Simulation summary

LaYNi2Te5 in P2/m, #10
functional: r2SCAN+rVV10
net magnetic moment μ: 0.0 Bohr magnetons per atom

Bi2Fe2O5 in Pnma, #62
functional: r2SCAN+U+rVV10
net magnetic moment μ: 0.0 Bohr magnetons per atom

Ni2TiS4 in Imma, #74
functional: r2SCAN
net magnetic moment μ: 0.0 Bohr magnetons per atom

MnGeS3 in C2221
functional: r2SCAN
net magnetic moment μ: 0.0 Bohr magnetons per atom

GaSi2Sb in P3, #143
functional: r2SCAN+rVV10
net magnetic moment μ: 0.0 Bohr magnetons per atom

TiSi3 in P2_1/c, #14
functional: r2SCAN
net magnetic moment μ: 0.0 Bohr magnetons per atom

Sn3SbAs in P3m1, #156
functional: r2SCAN+rVV10
net magnetic moment μ: 0.0 Bohr magnetons per atom

Zr2Nb3Fe7 in P-3m1, #164
functional: r2SCAN
remark: the magnetic order is undecided
net magnetic moment μ: 0.2 Bohr magnetons per atom

Ni3Pd in P6_3/mmc, #194
functional: r2SCAN
net magnetic moment μ: 0.6 Bohr magnetons per atom
experiment: Ni0.75Pd0.25 (alloy, Fm-3m): saturation moment per atom 0.59 μB

CN2S2Cl2 in P21/m
functional: r2SCAN+D4
net magnetic moment μ: 0.0 Bohr magnetons per atom

LaWO5 in P2_1/c, #14
functional: r2SCAN+rVV10
net magnetic moment μ: 0.0 Bohr magnetons per atom

BiPtTiO6 in P312
functional: r2SCAN+rVV10
net magnetic moment μ: 0.0 Bohr magnetons per atom